First-principles data

As measured, MnMoO4 (C2/m) has a formation enthalpy of -284.8 kcal/mol (298 K, solution calorimetry). With B3LYP, we obtain for wolframite-type MnMoO4 (P2/c) a formation energy per atom of -2.2 eV atom⁻¹.

With B3LYP, we obtain for TlGaTe2 (I4/mcm) a calculated direct band gap of 1.67 eV.

When ScN (Fm-3m) is measured, the volume is 11.46 Å³/atom (diffraction). With rVV10, we obtain for rock salt scandium(III) nitride (Fm-3m) a volume per atom of 12 A^3/atom.

Experiment gives Li2CO3 (C2/c) a = 8.345, b = 4.975, c = 6.16 Å (4 K, neutron powder diffraction, on the paper's own axes). With r2SCAN+D4, we obtain for zabuyelite (dilithium carbonate) (C2/c) an a-axis length of 8.316 Å, a unit cell dimension b of 4.965 Å, a cell length c of 6.079 Å and an angle β between lattice vectors a and c of 114.34 °.

Measurements on LaH2 (Fm-3m) find a volume of 15.09 Å³/atom (diffraction). With DFT-r2SCAN, we obtain for cubic lanthanum dihydride a volume per atom of 15 A^3/atom.

Experimentally, CsCl (Pm-3m) has a = 4.121 Å (CsCl type, 298 K, X-ray diffraction). Calculations on B2 caesium chloride with r2SCAN0 yield an a-axis length of 4.127 Å.

With DFT-r2SCAN, we obtain for C15 Al2Sc a volume per atom of 18 A^3/atom.

In the lab, PbPt (P63/mmc) shows a = 4.258, c = 5.467 Å (anti-NiAs type, 298 K). Calculations on PbPt (P6_3/mmc) with vdW-DF3-opt2 yield an a-axis length of 4.342 Å and a cell length c of 5.527 Å.

As measured, Ni3Ta (P21/m) has a = 4.532, b = 5.125, c = 8.632 Å (quoted cell, on the paper's own axes). Calculations on Ni3Ta (P2_1/m) with HSE06+D3 yield an a-axis length of 4.438 Å, a unit cell dimension b of 4.983 Å, a cell length c of 8.452 Å and an angle β between lattice vectors a and c of 100.96 °.

When Os2Y (P63/mmc) is measured, a = 5.307, c = 8.79 Å (hexagonal Laves C14, MgZn2-type, 300 K, powder XRD). Calculations on hexagonal Laves phase Os2Y with DFT-HSE06 yield an a-axis length of 5.227 Å and a cell length c of 8.971 Å.

Experiment gives Nd2CuO4 (I4/mmm) an ordered moment of 0.46 μB (for Cu, neutron scattering). With rVV10, we obtain for T′-phase neodymium copper oxide (remark: 4f moments left out) a spin moment at the Cu site of 0.07 μB.

With DFT-PBEsol, we obtain for CsMnBr3 (P63/mmc) a modulus of elasticity in shear (isotropic) of 7.17 GPa, a polycrystalline Young's modulus E of 18.6 GPa, an aggregate Poisson's ratio of 0.295, an elastic modulus C11 of 27.2 GPa, an elastic modulus C12 of 9.4 GPa and an elastic modulus C13 of 6.1 GPa.